Simulation summary

| Formula | Space group | Case | Functional | Remark | Computed band gap [eV] | experimental value |
|---|---|---|---|---|---|---|
| SnPbSSe | R3m | - | GW (G0W0@PBE) | - | 0.23 | - |
| V2STe2 | P3m1 | - | r²SCAN | - | 0.00 | - |
| 3R-MoSSe | R3m | - | PBE0@PBE | - | 1.76 | MoSSe (Janus 1H monolayer, P3m1): optical gap 1.75 eV (monolayer, 77 K, photoluminescence) |
| Sn2SSe3 | P-3m1 | - | HSE06@PBE | doubtful: the k-points may have missed a band edge, or a crossing of bands | 1.31 | - |
| FePtNi2 | P2/m | +2.25% (010) biaxial strain | GGA-PBEsol | - | 0.00 | - |
| Rb2TaNbO6 | Fm-3m | - | PBE0 | - | 3.74 | - |
| CaPd5 | P6/mmm | [11-20]–[0001] shear strain: +1.5% | GGA-PBEsol | - | 0.00 | - |
| Al3NPAs | P3m1 | +2% (0001) biaxial strain, out-of-plane dimension fixed | PBEsol0 | - | 0.36 | - |